First-principles data

## scandium aluminate perovskite (#62)
HSE06 results
G_iso: 131 GPa
orientation-averaged Young's modulus: 330 GPa
isotropic Poisson's ratio: 0.259
stiffness matrix element C11: 466 GPa
stiffness matrix element C12: 160 GPa
stiffness matrix element C13: 139 GPa
lab value: shear modulus 140 GPa (perovskite, isotropic aggregate value)

## spinel zinc gallate (#227)
PBE results
G_iso: 77.7 GPa
orientation-averaged Young's modulus: 202 GPa
isotropic Poisson's ratio: 0.301
stiffness matrix element C11: 234 GPa
stiffness matrix element C12: 137 GPa
stiffness matrix element C13: 137 GPa
lab value: Young's modulus 227 GPa (polycrystal)

## monazite lanthanum phosphate
BLYP results
G_iso: 44.1 GPa
orientation-averaged Young's modulus: 115 GPa
isotropic Poisson's ratio: 0.301
stiffness matrix element C11: 207 GPa
stiffness matrix element C12: 66.8 GPa
stiffness matrix element C13: 65.8 GPa
lab value: shear modulus 52 GPa (monazite), Young's modulus 133 GPa (monazite), Poisson's ratio 0.28 (monazite)

## Mg3Al2Si3O12 (Ia-3d)
PBE+D3 results
G_iso: 88.8 GPa
orientation-averaged Young's modulus: 226 GPa
isotropic Poisson's ratio: 0.273
stiffness matrix element C11: 285 GPa
stiffness matrix element C12: 106 GPa
stiffness matrix element C13: 106 GPa
lab value: shear modulus 90 GPa (garnet, 298 K), Poisson's ratio 0.274 (295 K, Voigt-Reuss-Hill average of measured elastic constants), C11 296 GPa (pyrope, single crystal, 298 K, adiabatic), C12 111.1 GPa (single crystal, Brillouin spectroscopy)